DFT results

Within r²SCAN+SOC, Ta2NbIr (P4/mmm) is found to have a calculated energy gap of 0.0 eV.
MgMoIr2 (P4/mmm) was studied in DFT-r2SCAN, where its ΔHf equals -0.4 eV/atom.
Within DFT-PBEsol, B5PAsSb3 (R3m, no. 160) (-0.75% biaxial strain in the (10-10) plane) is found to have a mean atomic volume of 15 Å³ per atom.
Within DFT-r2SCAN, C3Si7 (I-4m2, no. 119) is found to have a density of 2.625 g/cm3, a mean nearest-neighbour (NN) spacing of 2.090 Å, a cell parameter a of 3.419 Å, a unit-cell parameter c of 25.18 Å and an average of the 4 shortest interatomic distances from the C site of 1.920 Å.
Nb4TaCN4 (P-6m2, no. 187) was studied in DFT-r2SCAN, where its bulk resistivity at room temperature equals 24 μΩ-cm.
ZnAl intermetallic (R-3m, no. 166) was studied in r²SCAN+D3(BJ)-ATM, where its density of states N(E) averaged over approximately EF ± 0.2 eV equals 0.306 states/eV per atom.
RuRh3 (I4/mmm) was studied in DFT-HSE06, where its calculated energy gap equals 0.0 eV.
ordered Ta2CSi0.5Ge0.5 (P-6m2, no. 187) was studied in DFT-PBEsol, where its minimum optical phonon frequency ω_min at the Γ point (imaginary modes negative) equals 81.51 1/cm, its phonon-induced electrical resistivity parallel to the basal plane at 300 K equals 17.54 μΩ-cm, its phonon contribution to the c-axis resistivity at 300 K equals 17.64 μΩ-cm, its EPC constant λ equals 0.361 and its electron MFP at 300 K equals 8.984 nm.
Within optPBE-vdW, ordered Cd0.2Zn0.8S0.8Se0.2 (Imm2, no. 44) is found to have an electron band mass of 0.14 mₑ.
Within DFT-PBEsol, TiAs (P63/mmc) (+4.5% uniaxial strain along [11-20], other dimensions held) is found to have an EPC constant λ of 0.191 and an electron MFP at 300 K of 6.408 nm.
Within HISS, Pt2InF8 (platinum indium fluoride) (C2/m, no. 12) (+3% biaxial strain in the (010) plane) is found to have a calculated energy gap of 0.0 eV.
ZnCu3O4 (zinc copper oxide) (Pmm2, no. 25) was studied in r²SCAN+rVV10, where its ΔHf equals -0.9 eV/atom.
cubic aluminium antimonide (+1.6% biaxial strain in the (110) plane) was studied in DFT (LDA), where its mean atomic volume equals 29 Å³ per atom. Experiment gives unstrained AlSb (F-43m) a volume of 28.86 Å³/atom (diffraction).
ordered Ga0.25Al0.75P0.25As0.75 (Amm2, no. 38) was studied in PET-OMat-S (machine-learned potential), where its κl,avg (300 K) equals 37.55 W/mK and its average κL at 300 K (isotopically pure) equals 38.07 W/mK.
Co2Al3 intermetallic (I4/mmm, no. 139) was studied in DFT-HSE06, where its total magnetic moment per atom equals 0.2 μB per atom.
MgRuGa (Pmmm) (+0.8% biaxial strain in the (100) plane) was studied in DFT-r2SCAN, where its cell parameter a equals 2.930 Å, its b equals 4.056 Å, its unit-cell parameter c equals 4.599 Å, its density equals 5.927 g/cm3, its mean nearest-neighbour (NN) spacing equals 2.577 Å and its shortest bond length from Ru to its first coordination sphere equals 2.502 Å.
Within DFT-PBEsol, TaRh intermetallic (P4/mmm, no. 123) is found to have a minimum optical phonon frequency ω_min at the Γ point (imaginary modes negative) of 139.9 1/cm, a phonon-induced electrical resistivity parallel to the basal plane at 300 K of 13.07 μΩ-cm, a phonon contribution to the c-axis resistivity at 300 K of 11.54 μΩ-cm, an EPC constant λ of 0.640 and an electron MFP at 300 K of 6.193 nm.
TaGe (tantalum germanide) (P-6m2, no. 187) was studied in TM, where its calculated energy gap equals 0.0 eV.
In2Al3As4P (R3m) was studied in TASK, where its electron band mass equals 0.35 mₑ.
Ga2AlNP2 (P3m1) (+1% biaxial strain in the (0001) plane) was studied in MS2, where its calculated energy gap equals 0.0 eV.
Ca2CdO3 (Immm) was studied in DFT-HSE06, where its calculated min. direct gap equals 3.911 eV.
Within r²SCAN+D3(BJ), SbAs2P9 (P1, no. 1) is found to have a ΔHf of 0.1 eV/atom.
TaCr2SiC4 (P3m1, no. 156) (at 4.5 GPa) was studied in DFT-r2SCAN, where its minimum optical phonon frequency ω_min at the Γ point (imaginary modes negative) equals 85.89 1/cm.
ordered MgS0.25Se0.75 (R3m, no. 160) was studied in DFT-r2SCAN, where its mean atomic volume equals 25 Å³ per atom.
AuAg (P-6m2) was studied in DFT-r2SCAN, where its density equals 11.84 g/cm3, its mean nearest-neighbour (NN) spacing equals 2.799 Å, its cell parameter a equals 4.196 Å, its unit-cell parameter c equals 2.805 Å and its average of the 8 shortest interatomic distances from the Ag site equals 2.801 Å.
Within DFT-HSE06, CoPtCu10 intermetallic (C2/m, no. 12) (at 1.5 GPa) is found to have a mean atomic volume of 12 Å³ per atom.
alpha-tellurium(IV) oxide (P4_12_12, no. 92) (+2.4% uniaxial strain along [100], other dimensions held) was studied in DFT-r2SCAN, where its calculated energy gap equals 3.4 eV. Experimentally, unstrained TeO2 (α, P41212) has an optical gap of 3.75 eV.
Mg4Sc4ZnCu (Cmmm) was studied in r²SCAN+rVV10 (remark: doubtful: it includes the strain energy of another functional's geometry), where its ΔH_mix relative to Mg2Sc2Cu (I4/mmm) and Mg2Sc2Zn (I4/mmm) equals 7.048 meV per atom.
Within PBEsol+DMFT, ZrV2C2 (Immm) is found to have a largest local d moment surviving at long times in the paramagnet of 0.107 μ_B, a max. instantaneous d moment of 1.749 μ_B and a quasiparticle mass enhancement 1/Z of 1.154.
Within DFT-PBEsol, Pb7CdTe8 (lead cadmium telluride) (Pmmm, no. 47) is found to have a calculated min. direct gap of 0.583 eV.
Within DFT-PBEsol, GeSiC (P3m1, no. 156) (-1% uniaxial strain along [0001]) is found to have a minimum optical phonon frequency ω_min at the Γ point (imaginary modes negative) of 80.55 1/cm.
Within DFT (LDA), SrAg2In (F-43m) is found to have a ΔHf of -0.1 eV/atom.